Relaxed structures from a DFT study of Re on Sc's site in Sc2O3 (Ia-3)

They can include metastable forms and reference structures, such as a clean host or a free molecule. Learned potentials proposed many of the starting structures, and made any amorphous part.

A periodic cell (O48ReSc31, charge -2), relaxed in r2SCAN with forces of up to 0.39 eV/Å left:
80
Lattice="0 0 -9.8336 0 9.8336 0 9.8336 0 0" pbc="T T T"
Sc 7.372 7.035 -9.826
Sc 2.467 7.769 -9.789
Sc 0.192 0.099 -9.701
Sc 2.365 2.73 -9.709
O 3.766 1.392 -9.217
O 6.306 3.634 -8.911
O 1.384 6.202 -8.907
O 8.441 8.543 -8.88
O 5.813 6.342 -8.551
O 8.864 1.407 -8.543
O 0.833 3.625 -8.538
O 8.502 5.839 -8.463
O 3.925 8.564 -8.508
O 6.243 0.92 -8.446
O 3.599 3.986 -8.434
O 1.237 8.769 -8.305
Re 2.573 0.389 -7.777
Sc 4.902 2.422 -7.765
Sc 9.794 7.338 -7.71
Sc 2.08 4.92 -7.385
Sc 7 4.911 -7.384
Sc 7.739 9.817 -7.386
Sc 0.084 2.389 -7.077
Sc 4.855 7.429 -7.005
O 1.282 0.837 -6.291
O 3.941 1.383 -6.296
O 8.535 3.981 -6.323
O 3.605 5.829 -6.314
O 6.214 8.892 -6.326
O 5.848 3.513 -6.217
O 0.919 6.277 -6.193
O 8.867 8.398 -6.182
O 8.465 1.272 -5.86
O 1.39 3.596 -5.859
O 6.282 6.205 -5.859
O 3.629 8.429 -5.667
Sc 2.47 2.079 -4.956
Sc 7.382 2.793 -4.953
Sc 4.895 9.82 -4.97
Sc 4.901 4.897 -4.934
Sc 9.822 4.892 -4.924
Sc 2.464 6.996 -4.904
Sc 7.357 7.708 -4.913
Sc -0.001 9.793 -4.916
O 6.323 1.286 -3.996
O 3.516 3.603 -3.994
O 8.437 6.197 -3.978
O 1.386 8.516 -3.955
O 0.937 1.382 -3.677
O 3.638 0.941 -3.557
O 8.879 3.513 -3.646
O 3.982 6.258 -3.608
O 5.872 8.444 -3.635
O 6.202 3.972 -3.542
O 1.276 5.831 -3.5
O 8.557 8.874 -3.521
Sc 4.917 2.449 -2.803
Sc 0.011 7.378 -2.781
Sc 7.062 0.011 -2.47
Sc 7.709 4.913 -2.466
Sc 2.129 9.826 -2.474
Sc 2.806 4.882 -2.425
Sc 0 2.447 -2.137
Sc 4.921 7.363 -2.127
O 8.581 0.95 -1.385
O 1.274 3.973 -1.375
O 6.198 5.843 -1.396
O 3.662 8.879 -1.419
O 5.909 1.383 -1.319
O 3.994 3.54 -1.305
O 8.872 6.327 -1.297
O 0.968 8.463 -1.254
O 1.413 1.321 -1.069
O 8.428 3.637 -0.968
O 6.354 8.525 -0.985
O 3.513 6.217 -0.927
Sc 7.392 2.103 -0.018
Sc 4.887 4.905 -0.002
Sc 9.826 4.936 -0.025
Sc 4.985 9.787 -0.012

A periodic cell (O48ReSc31, charge -2, atomic moments summing to 2 μB), relaxed in r2SCAN with forces of up to 0.35 eV/Å left:
80
Lattice="0 0 -9.8336 0 9.8336 0 9.8336 0 0" pbc="T T T"
Sc 0.113 0.102 -9.753
Sc 7.38 7.034 -9.815
Sc 2.501 7.74 -9.815
Sc 4.987 9.744 -9.823
Sc 2.357 2.759 -9.71
O 3.718 1.326 -9.179
O 6.307 3.626 -8.919
O 1.394 6.247 -8.896
O 8.458 8.563 -8.881
O 8.837 1.425 -8.556
O 4.067 8.336 -8.631
O 0.833 3.661 -8.538
O 3.61 4.009 -8.457
O 5.88 6.286 -8.544
O 6.224 0.928 -8.439
O 8.548 5.885 -8.434
O 1.303 8.9 -8.418
Sc 4.915 2.466 -7.781
Re 2.454 0.633 -7.702
Sc 0.009 7.402 -7.715
Sc 7.732 0.001 -7.374
Sc 2.081 4.925 -7.374
Sc 7.035 4.909 -7.385
Sc 0.168 2.342 -7.113
Sc 4.864 7.4 -7.021
O 3.905 1.416 -6.315
O 8.539 3.985 -6.314
O 3.608 5.808 -6.307
O 6.215 8.888 -6.335
O 5.851 3.5 -6.23
O 0.926 6.295 -6.201
O 8.869 8.412 -6.18
O 1.248 0.714 -6.142
O 8.466 1.276 -5.865
O 6.294 6.186 -5.854
O 1.385 3.602 -5.84
O 3.649 8.41 -5.674
Sc 7.397 2.796 -4.958
Sc 4.885 9.808 -4.983
Sc 2.443 2.081 -4.932
Sc 4.905 4.888 -4.935
Sc 9.815 4.89 -4.938
Sc 2.466 7.007 -4.905
Sc 7.352 7.696 -4.918
Sc 9.772 9.798 -4.839
O 6.317 1.283 -4.008
O 3.518 3.595 -3.992
O 8.434 6.189 -3.978
O 1.373 8.511 -3.941
O 3.63 0.931 -3.567
O 0.92 1.391 -3.63
O 8.882 3.515 -3.637
O 3.989 6.25 -3.615
O 5.857 8.444 -3.646
O 6.203 3.962 -3.541
O 1.278 5.824 -3.506
O 8.524 8.838 -3.484
Sc 4.912 2.437 -2.807
Sc 0.016 7.362 -2.779
Sc 7.033 0.011 -2.473
Sc 7.708 4.912 -2.47
Sc 2.119 9.822 -2.47
Sc 2.807 4.874 -2.441
Sc -0.001 2.466 -2.119
Sc 4.923 7.362 -2.14
O 8.562 0.961 -1.408
O 1.276 3.984 -1.364
O 6.2 5.851 -1.404
O 3.657 8.879 -1.433
O 5.886 1.371 -1.315
O 3.994 3.531 -1.305
O 8.868 6.325 -1.292
O 0.961 8.456 -1.267
O 1.408 1.312 -1.04
O 8.427 3.649 -0.954
O 3.515 6.2 -0.955
O 6.361 8.518 -0.987
Sc 7.375 2.104 -0.025
Sc 4.901 4.915 -0.011
Sc 9.823 4.963 -0.016

A periodic cell (O48ReSc31, charge -4), relaxed in r2SCAN with forces of up to 0.47 eV/Å left:
80
Lattice="0 0 -9.8336 0 9.8336 0 9.8336 0 0" pbc="T T T"
Sc 4.886 0.016 -9.784
Sc 9.803 4.938 -9.825
Sc 4.893 4.968 -9.822
Sc 7.398 7.02 -9.784
Sc 2.424 7.798 -9.755
O 3.665 1.438 -9.109
O 1.355 6.212 -8.967
O 6.283 3.642 -8.922
O 8.466 8.548 -8.896
O 1.286 9.258 -8.689
O 8.851 1.433 -8.593
O 0.93 3.515 -8.572
O 3.601 4.026 -8.47
O 8.486 5.765 -8.503
O 5.839 6.327 -8.521
O 3.968 8.427 -8.498
O 6.22 0.945 -8.434
Sc 4.868 2.439 -7.755
Sc 0.309 7.597 -7.613
Sc 2.068 4.926 -7.4
Sc 7.02 4.933 -7.376
Sc 7.739 9.815 -7.399
Sc 0.044 2.381 -7.056
Re 2.505 9.036 -7.083
Sc 4.832 7.415 -6.945
O 1.353 0.869 -6.35
O 8.556 3.92 -6.339
O 3.608 5.734 -6.284
O 0.795 6.123 -6.259
O 6.232 8.921 -6.332
O 5.902 3.543 -6.223
O 8.831 8.403 -6.203
O 4.109 1.558 -6.118
O 8.482 1.252 -5.887
O 1.399 3.551 -5.885
O 6.305 6.202 -5.823
O 3.802 8.438 -5.404
Sc 2.35 7.103 -5.117
Sc 4.977 0.082 -4.961
Sc 2.508 2.056 -4.971
Sc 7.39 2.787 -4.962
Sc 0.141 9.695 -5.02
Sc 0.003 4.853 -4.931
Sc 4.896 4.92 -4.914
Sc 7.37 7.723 -4.913
O 3.506 3.619 -3.97
O 8.425 6.169 -3.987
O 6.374 1.305 -3.944
O 1.399 8.502 -3.871
O 0.955 1.361 -3.676
O 8.869 3.493 -3.649
O 1.267 5.824 -3.567
O 4.036 6.265 -3.585
O 5.915 8.454 -3.596
O 3.656 0.956 -3.496
O 6.211 3.959 -3.526
O 8.565 8.86 -3.52
Sc 4.919 2.467 -2.803
Sc 0.006 7.351 -2.818
Sc 7.707 4.917 -2.467
Sc 2.814 4.964 -2.493
Sc 2.117 9.825 -2.468
Sc 7.037 9.816 -2.462
Sc 0.019 2.461 -2.163
Sc 4.902 7.396 -2.115
O 8.521 1.004 -1.464
O 1.276 4.001 -1.436
O 6.206 5.865 -1.387
O 3.631 8.915 -1.375
O 5.857 1.39 -1.296
O 3.996 3.584 -1.32
O 8.875 6.309 -1.303
O 0.905 8.432 -1.319
O 1.382 1.329 -1.025
O 8.426 3.633 -0.977
O 3.513 6.246 -0.928
O 6.322 8.549 -0.912
Sc 9.784 0.012 -0.098
Sc 7.349 2.134 -0.02
Sc 2.466 2.824 -0.04

A periodic cell (O48ReSc31, charge -3, atomic moments summing to 1 μB), relaxed in r2SCAN with forces of up to 0.29 eV/Å left:
80
Lattice="0 0 -9.8336 0 9.8336 0 9.8336 0 0" pbc="T T T"
Sc 7.38 7.039 -9.813
Sc 2.499 7.746 -9.808
Sc 4.973 9.748 -9.805
Sc 0.131 0.126 -9.743
Sc 2.339 2.714 -9.681
O 3.773 1.377 -9.2
O 6.308 3.627 -8.922
O 1.391 6.253 -8.893
O 8.461 8.565 -8.879
O 8.813 1.427 -8.573
O 4.083 8.296 -8.644
O 0.818 3.682 -8.527
O 3.615 4.026 -8.452
O 5.886 6.285 -8.543
O 6.227 0.921 -8.433
O 8.545 5.89 -8.436
O 1.307 8.892 -8.405
Re 2.408 0.668 -7.753
Sc 4.914 2.46 -7.789
Sc 0.008 7.402 -7.713
Sc 7.736 0.007 -7.375
Sc 2.07 4.908 -7.374
Sc 7.028 4.911 -7.379
Sc 0.281 2.229 -7.169
Sc 4.862 7.394 -7.015
O 3.887 1.417 -6.339
O 8.494 4.051 -6.268
O 3.603 5.803 -6.301
O 6.215 8.89 -6.338
O 5.843 3.498 -6.229
O 0.926 6.298 -6.198
O 8.865 8.407 -6.178
O 1.327 0.65 -6.059
O 8.476 1.275 -5.878
O 1.376 3.6 -5.833
O 6.284 6.193 -5.845
O 3.656 8.397 -5.665
Sc 7.412 2.803 -4.972
Sc 4.875 9.818 -5.003
Sc 2.429 2.068 -4.941
Sc 4.9 4.882 -4.933
Sc 9.809 4.883 -4.943
Sc 2.462 7.002 -4.898
Sc 7.349 7.703 -4.913
Sc 9.785 9.808 -4.844
O 6.317 1.284 -4.022
O 3.519 3.594 -3.992
O 8.429 6.196 -3.967
O 1.373 8.497 -3.923
O 3.632 0.929 -3.571
O 0.907 1.397 -3.627
O 8.88 3.517 -3.632
O 3.99 6.25 -3.611
O 5.849 8.449 -3.646
O 6.208 3.964 -3.544
O 1.277 5.822 -3.5
O 8.522 8.836 -3.478
Sc 4.914 2.44 -2.814
Sc 0.014 7.362 -2.774
Sc 7.028 0.014 -2.477
Sc 7.707 4.916 -2.47
Sc 2.116 9.82 -2.475
Sc 2.809 4.868 -2.433
Sc 9.831 2.47 -2.119
Sc 4.919 7.366 -2.135
O 8.556 0.969 -1.418
O 1.266 3.99 -1.371
O 6.199 5.859 -1.404
O 3.655 8.884 -1.432
O 5.886 1.367 -1.323
O 4.018 3.542 -1.322
O 8.865 6.329 -1.287
O 0.961 8.457 -1.26
O 1.406 1.314 -1.081
O 8.417 3.655 -0.953
O 3.508 6.203 -0.956
O 6.36 8.526 -0.987
Sc 7.37 2.104 -0.029
Sc 4.891 4.91 -0.012
Sc 9.828 4.958 -0.011

A periodic cell (O48ReSc31, charge -1, atomic moments summing to 1 μB), relaxed in r2SCAN with forces of up to 0.30 eV/Å left:
80
Lattice="0 0 -9.8336 0 9.8336 0 9.8336 0 0" pbc="T T T"
Sc 0.125 0.071 -9.753
Sc 7.374 7.033 -9.83
Sc 2.467 7.729 -9.827
Sc 2.373 2.734 -9.716
O 3.719 1.333 -9.135
O 6.31 3.642 -8.908
O 1.385 6.214 -8.908
O 8.448 8.55 -8.888
O 5.806 6.353 -8.557
O 8.88 1.407 -8.549
O 0.848 3.615 -8.539
O 8.514 5.854 -8.454
O 3.887 8.606 -8.506
O 6.243 0.934 -8.447
O 3.603 3.967 -8.433
O 1.251 8.816 -8.374
Sc 4.926 2.456 -7.76
Re 2.577 0.372 -7.689
Sc 9.805 7.348 -7.715
Sc 2.085 4.922 -7.38
Sc 7.008 4.924 -7.383
Sc 7.738 9.827 -7.384
Sc 0.067 2.414 -7.066
Sc 4.853 7.431 -7.01
O 1.288 0.834 -6.288
O 3.923 1.393 -6.308
O 8.537 3.979 -6.327
O 3.609 5.831 -6.317
O 6.213 8.896 -6.333
O 5.849 3.513 -6.219
O 0.921 6.282 -6.2
O 8.882 8.415 -6.194
O 8.472 1.275 -5.861
O 1.393 3.592 -5.86
O 6.278 6.211 -5.867
O 3.625 8.434 -5.671
Sc 4.898 9.814 -4.967
Sc 2.474 2.095 -4.926
Sc 7.385 2.795 -4.947
Sc 4.905 4.904 -4.93
Sc 9.822 4.895 -4.926
Sc 2.464 6.999 -4.904
Sc 7.359 7.708 -4.924
Sc 9.816 9.791 -4.893
O 6.322 1.287 -3.997
O 3.52 3.604 -3.989
O 8.436 6.196 -3.986
O 1.38 8.517 -3.958
O 0.943 1.381 -3.67
O 3.641 0.94 -3.554
O 8.886 3.511 -3.644
O 3.981 6.257 -3.609
O 5.872 8.443 -3.642
O 6.203 3.971 -3.542
O 1.277 5.824 -3.502
O 8.552 8.874 -3.523
Sc 4.922 2.449 -2.802
Sc 0.008 7.364 -2.791
Sc 7.053 0.01 -2.477
Sc 7.71 4.912 -2.47
Sc 2.133 9.819 -2.478
Sc 2.806 4.875 -2.429
Sc 0.005 2.45 -2.133
Sc 4.929 7.358 -2.139
O 8.573 0.946 -1.392
O 1.28 3.961 -1.37
O 6.198 5.841 -1.395
O 3.66 8.869 -1.408
O 5.899 1.382 -1.31
O 3.988 3.522 -1.293
O 8.874 6.32 -1.297
O 0.972 8.444 -1.266
O 1.414 1.294 -1.039
O 8.433 3.634 -0.967
O 6.352 8.525 -0.985
O 3.518 6.208 -0.93
Sc 7.395 2.109 -0.016
Sc 4.893 4.903 -0.006
Sc 9.825 4.933 -0.023
Sc 4.996 9.79 -0.019

A periodic cell (O48ReSc31, charge -1, atomic moments summing to 2.9 μB), relaxed in r2SCAN with forces of up to 0.27 eV/Å left:
80
Lattice="0 0 -9.8336 0 9.8336 0 9.8336 0 0" pbc="T T T"
Sc 2.391 2.779 -9.757
Sc 7.375 7.018 -9.823
Sc 2.508 7.739 -9.825
Sc 4.994 9.743 -9.825
O 3.716 1.318 -9.148
O 6.318 3.627 -8.917
O 1.396 6.263 -8.889
O 8.464 8.55 -8.896
O 8.878 1.401 -8.565
O 4.059 8.338 -8.635
O 0.86 3.638 -8.542
O 5.879 6.282 -8.542
O 6.24 0.931 -8.443
O 3.613 3.973 -8.446
O 8.558 5.885 -8.427
O 1.303 8.975 -8.446
Sc 4.957 2.473 -7.783
Sc 0.016 7.398 -7.714
Re 2.507 0.571 -7.647
Sc 2.09 4.926 -7.376
Sc 7.038 4.919 -7.381
Sc 7.74 9.828 -7.374
Sc 0.081 2.396 -7.076
Sc 4.864 7.401 -7.025
O 3.853 1.448 -6.333
O 8.549 3.965 -6.322
O 3.612 5.812 -6.31
O 6.215 8.894 -6.335
O 1.226 0.799 -6.155
O 5.855 3.496 -6.226
O 0.926 6.295 -6.204
O 8.882 8.419 -6.189
O 8.446 1.275 -5.864
O 1.39 3.595 -5.86
O 6.297 6.188 -5.856
O 3.648 8.417 -5.678
Sc 4.885 9.803 -4.975
Sc 2.43 2.101 -4.876
Sc 7.386 2.793 -4.941
Sc 4.905 4.893 -4.935
Sc 9.821 4.896 -4.933
Sc 2.469 7.01 -4.907
Sc 7.354 7.701 -4.924
Sc 9.776 9.795 -4.844
O 6.305 1.285 -4.006
O 3.518 3.603 -3.98
O 8.434 6.186 -3.986
O 1.374 8.519 -3.946
O 5.849 8.447 -3.651
O 3.627 0.936 -3.561
O 0.921 1.387 -3.612
O 8.889 3.512 -3.636
O 3.99 6.256 -3.616
O 6.201 3.962 -3.538
O 1.281 5.821 -3.513
O 8.522 8.843 -3.492
Sc 4.917 2.44 -2.801
Sc 0.009 7.351 -2.795
Sc 7.018 0.005 -2.484
Sc 7.712 4.908 -2.47
Sc 2.119 9.818 -2.462
Sc 2.812 4.887 -2.444
Sc 0.001 2.473 -2.109
Sc 4.926 7.357 -2.138
O 8.553 0.952 -1.419
O 1.284 3.978 -1.37
O 6.2 5.842 -1.4
O 3.655 8.88 -1.43
O 5.888 1.374 -1.309
O 3.983 3.525 -1.294
O 8.872 6.315 -1.294
O 0.95 8.442 -1.278
O 1.392 1.291 -0.985
O 6.363 8.514 -0.988
O 8.437 3.641 -0.948
O 3.518 6.201 -0.95
Sc 0.019 0.039 -0.011
Sc 7.382 2.105 -0.024
Sc 4.903 4.919 -0.006
Sc 9.831 4.957 -0.009

A periodic cell (O48ReSc31, charge +1, atomic moments summing to 2.9 μB), relaxed in r2SCAN with forces of up to 0.14 eV/Å left:
80
Lattice="0 0 -9.8336 0 9.8336 0 9.8336 0 0" pbc="T T T"
Sc 7.378 7.033 -9.831
O 3.433 1.267 -8.893
O 6.309 3.638 -8.9
O 1.392 6.223 -8.894
O 8.476 8.552 -8.897
O 8.893 1.397 -8.546
O 0.924 3.542 -8.549
O 5.833 6.328 -8.542
O 3.98 8.501 -8.502
O 6.195 0.946 -8.448
O 3.623 3.97 -8.443
O 8.537 5.867 -8.434
O 1.362 8.923 -8.418
Sc 4.929 2.477 -7.745
Sc 0.005 7.368 -7.719
Sc 2.104 4.918 -7.376
Sc 7.023 4.918 -7.377
Re 2.854 9.832 -7.38
Sc 7.73 9.832 -7.378
Sc 0.005 2.465 -7.035
Sc 4.929 7.358 -7.011
O 1.364 0.908 -6.339
O 3.98 1.33 -6.255
O 8.538 3.968 -6.322
O 3.624 5.867 -6.31
O 6.194 8.887 -6.307
O 5.833 3.507 -6.213
O 0.925 6.294 -6.205
O 8.893 8.435 -6.209
O 8.476 1.282 -5.859
O 1.392 3.61 -5.86
O 6.308 6.197 -5.853
O 3.432 8.566 -5.864
Sc 2.457 2.107 -4.902
Sc 7.379 2.801 -4.926
Sc 4.912 4.916 -4.913
Sc 9.822 4.905 -4.918
Sc 2.428 7.005 -4.908
Sc 7.382 7.718 -4.918
Sc 0.003 9.808 -4.915
Sc 4.938 9.816 -4.896
O 6.307 1.279 -3.992
O 3.52 3.621 -3.987
O 8.439 6.203 -3.978
O 1.389 8.536 -3.962
O 0.941 1.393 -3.651
O 8.887 3.516 -3.635
O 3.972 6.312 -3.631
O 5.856 8.435 -3.626
O 3.633 0.937 -3.538
O 6.203 3.972 -3.533
O 1.28 5.844 -3.524
O 8.549 8.898 -3.528
Sc 4.916 2.465 -2.813
Sc 9.829 7.369 -2.802
Sc 2.11 0.001 -2.46
Sc 7.032 0.001 -2.46
Sc 2.811 4.916 -2.461
Sc 7.717 4.916 -2.462
Sc 9.828 2.464 -2.119
Sc 4.916 7.369 -2.109
O 8.548 0.938 -1.392
O 1.281 3.987 -1.398
O 6.203 5.859 -1.389
O 3.634 8.899 -1.383
O 5.856 1.401 -1.294
O 3.972 3.521 -1.29
O 8.885 6.316 -1.287
O 0.94 8.443 -1.271
O 1.389 1.3 -0.958
O 8.439 3.631 -0.944
O 3.52 6.212 -0.935
O 6.307 8.556 -0.93
Sc 0.004 0.026 -0.008
Sc 4.938 0.017 -0.025
Sc 7.382 2.116 -0.002
Sc 2.429 2.829 -0.01
Sc 4.912 4.917 -0.007
Sc 9.823 4.928 -0.004
Sc 2.456 7.727 -0.022

A periodic cell (O48ReSc31, charge +3, atomic moments summing to 1 μB), relaxed in r2SCAN with forces of up to 0.20 eV/Å left:
80
Lattice="0 0 -9.8336 0 9.8336 0 9.8336 0 0" pbc="T T T"
O 6.313 3.639 -8.886
O 1.384 6.251 -8.878
O 8.496 8.547 -8.893
O 3.3 1.179 -8.722
O 8.884 1.395 -8.552
O 0.918 3.56 -8.556
O 5.837 6.328 -8.555
O 3.965 8.521 -8.499
O 6.167 0.95 -8.445
O 3.623 3.917 -8.439
O 8.534 5.865 -8.431
O 1.414 8.969 -8.364
Sc 4.967 2.505 -7.701
Sc 9.797 7.328 -7.702
Re 2.801 0 -7.378
Sc 2.111 4.918 -7.376
Sc 7.028 4.919 -7.377
Sc 7.728 9.832 -7.377
Sc 9.796 2.506 -7.053
Sc 4.967 7.33 -7.056
O 1.415 0.863 -6.391
O 3.966 1.31 -6.258
O 8.534 3.971 -6.325
O 3.623 5.92 -6.313
O 6.167 8.883 -6.31
O 5.837 3.507 -6.201
O 0.918 6.276 -6.198
O 8.884 8.437 -6.203
O 3.298 8.652 -6.036
O 8.495 1.286 -5.863
O 1.385 3.583 -5.876
O 6.312 6.196 -5.867
Sc 5.003 0.039 -4.874
Sc 2.474 2.135 -4.875
Sc 7.392 2.81 -4.915
Sc 4.919 4.93 -4.908
Sc 9.818 4.896 -4.912
Sc 2.388 6.969 -4.882
Sc 7.379 7.704 -4.917
Sc 9.8 9.799 -4.88
O 6.327 1.282 -3.991
O 3.526 3.63 -3.984
O 8.445 6.201 -3.976
O 1.416 8.538 -3.982
O 0.957 1.39 -3.661
O 8.89 3.512 -3.634
O 3.964 6.322 -3.637
O 5.855 8.45 -3.631
O 3.652 0.935 -3.547
O 6.202 3.974 -3.533
O 1.285 5.839 -3.526
O 8.559 8.894 -3.522
Sc 4.923 2.475 -2.8
Sc 9.83 7.361 -2.792
Sc 2.131 0.001 -2.461
Sc 7.045 0 -2.46
Sc 2.817 4.916 -2.46
Sc 7.716 4.916 -2.462
Sc 9.829 2.472 -2.129
Sc 4.923 7.359 -2.121
O 8.558 0.942 -1.399
O 1.285 3.992 -1.394
O 6.203 5.857 -1.389
O 3.653 8.9 -1.375
O 5.854 1.386 -1.289
O 3.964 3.51 -1.284
O 8.889 6.32 -1.288
O 0.956 8.445 -1.261
O 1.416 1.298 -0.938
O 8.444 3.632 -0.945
O 3.527 6.204 -0.938
O 6.327 8.552 -0.93
Sc 9.801 0.035 -0.043
Sc 7.379 2.13 -0.004
Sc 2.389 2.866 -0.037
Sc 4.919 4.904 -0.013
Sc 9.818 4.937 -0.011
Sc 7.391 7.024 -0.008
Sc 2.473 7.699 -0.048
Sc 5.003 9.795 -0.046

A periodic cell (O48ReSc31, charge -2), relaxed in r2SCAN with forces of up to 0.30 eV/Å left:
80
Lattice="0 0 -9.8336 0 9.8336 0 9.8336 0 0" pbc="T T T"
Sc 2.369 2.75 -9.757
Sc 4.892 4.922 -9.824
Sc 9.822 4.924 -9.831
Sc 7.391 7.06 -9.822
Sc 2.405 7.776 -9.816
Re 0.184 0.188 -9.645
O 3.606 1.319 -8.923
O 6.294 3.642 -8.895
O 1.384 6.196 -8.909
O 8.482 8.569 -8.907
O 3.991 8.476 -8.551
O 6.194 0.924 -8.451
O 8.73 1.561 -8.504
O 0.911 3.606 -8.516
O 5.854 6.329 -8.54
O 3.622 3.981 -8.416
O 8.52 5.849 -8.448
O 1.331 8.732 -8.277
Sc 4.935 2.46 -7.73
Sc 9.809 7.364 -7.718
Sc 2.749 0.077 -7.463
Sc 7.776 0.019 -7.431
Sc 2.101 4.935 -7.374
Sc 7.028 4.912 -7.371
Sc 0.077 2.37 -7.085
Sc 4.911 7.413 -7.028
O 8.549 3.992 -6.295
O 3.635 5.867 -6.306
O 6.219 8.907 -6.317
O 1.318 0.91 -6.226
O 3.981 1.418 -6.211
O 5.867 3.528 -6.198
O 0.938 6.295 -6.192
O 8.886 8.427 -6.194
O 1.419 3.622 -5.852
O 8.477 1.282 -5.843
O 6.308 6.212 -5.849
O 3.538 8.55 -5.843
Sc 4.922 0.011 -4.943
Sc 2.459 2.103 -4.897
Sc 7.413 2.804 -4.923
Sc 0.009 4.891 -4.912
Sc 4.918 4.918 -4.917
Sc 2.463 7.028 -4.923
Sc 7.377 7.732 -4.919
Sc 0.002 9.822 -4.908
O 6.329 1.293 -3.98
O 3.529 3.636 -3.967
O 8.448 6.207 -3.972
O 1.386 8.519 -3.983
O 0.924 1.385 -3.638
O 8.907 3.517 -3.615
O 3.984 6.306 -3.621
O 5.862 8.449 -3.627
O 3.642 0.939 -3.538
O 6.213 3.984 -3.526
O 1.294 5.854 -3.505
O 8.545 8.884 -3.517
Sc 4.913 2.463 -2.806
Sc 0.011 7.39 -2.773
Sc 7.733 4.916 -2.457
Sc 2.115 9.811 -2.471
Sc 7.06 0.011 -2.444
Sc 2.803 4.91 -2.421
Sc 0.017 2.405 -2.058
Sc 4.916 7.377 -2.103
O 8.566 0.928 -1.35
O 1.282 3.99 -1.358
O 6.206 5.862 -1.385
O 3.639 8.886 -1.408
O 5.848 1.385 -1.313
O 3.991 3.538 -1.285
O 8.885 6.316 -1.287
O 0.927 8.484 -1.264
O 1.555 1.33 -1.101
O 8.425 3.64 -0.949
O 3.516 6.219 -0.928
O 6.316 8.545 -0.95
Sc 4.924 0.002 -0.012
Sc 7.362 2.118 -0.025

A periodic cell (O48ReSc31, charge -2), relaxed in r2SCAN with forces of up to 0.12 eV/Å left:
80
Lattice="0 0 -9.8336 0 9.8336 0 9.8336 0 0" pbc="T T T"
Sc 2.438 2.795 -9.823
Sc 2.424 7.758 -9.812
O 3.545 1.301 -8.89
O 6.306 3.622 -8.906
O 1.391 6.196 -8.901
O 8.333 8.5 -8.817
O 8.823 1.489 -8.508
O 0.945 3.545 -8.536
O 8.534 5.823 -8.458
O 5.854 6.304 -8.547
O 4.009 8.457 -8.535
O 6.194 0.933 -8.446
O 3.634 3.986 -8.43
O 1.328 8.823 -8.347
Sc 9.809 7.411 -7.763
Sc 4.931 2.458 -7.734
Sc 2.792 0.015 -7.396
Sc 7.759 0.025 -7.412
Sc 2.099 4.931 -7.378
Sc 7.026 4.904 -7.393
Sc 0.012 2.441 -7.042
Sc 4.927 7.388 -7.027
O 1.298 0.946 -6.29
O 8.544 3.979 -6.305
O 3.63 5.859 -6.313
O 6.209 8.903 -6.309
O 3.984 1.406 -6.2
O 5.858 3.523 -6.203
O 0.928 6.308 -6.212
O 8.899 8.443 -6.197
O 1.406 3.635 -5.85
O 6.311 6.201 -5.863
O 3.528 8.547 -5.858
O 8.456 1.299 -5.826
Sc 0 0 -4.918
Sc 4.916 0 -4.918
Sc 2.456 2.101 -4.904
Sc 7.388 2.806 -4.907
Sc 4.917 4.918 -4.919
Sc 9.832 4.917 -4.919
Sc 2.443 7.028 -4.932
Sc 7.375 7.732 -4.934
O 6.303 1.287 -3.98
O 3.523 3.632 -3.977
O 8.424 6.197 -3.989
O 1.377 8.535 -4.011
O 0.933 1.392 -3.64
O 8.902 3.527 -3.626
O 3.972 6.31 -3.634
O 5.846 8.426 -3.639
O 8.531 8.89 -3.551
O 3.623 0.93 -3.528
O 6.2 3.973 -3.525
O 1.288 5.855 -3.533
Sc 4.905 2.442 -2.808
Sc 9.815 7.395 -2.797
Sc 7.732 4.903 -2.46
Sc 2.804 4.928 -2.447
Sc 2.071 9.811 -2.424
Sc 7.038 9.815 -2.439
Sc 0.023 2.426 -2.076
Sc 4.901 7.376 -2.105
O 8.499 1.02 -1.502
O 1.298 4.011 -1.379
O 6.196 5.847 -1.411
O 3.637 8.9 -1.392
O 5.823 1.376 -1.3
O 3.978 3.53 -1.29
O 8.89 6.285 -1.303
O 1.02 8.332 -1.336
O 1.488 1.329 -1.012
O 8.442 3.639 -0.937
O 3.527 6.21 -0.933
O 6.284 8.531 -0.945
Sc 4.915 0 -0.002
Sc 7.411 2.074 -0.026
Sc 4.918 4.917 -0.002
Sc 9.832 4.917 -0.001
Sc 7.396 7.037 -0.02
Re 9.822 9.822 -0.014
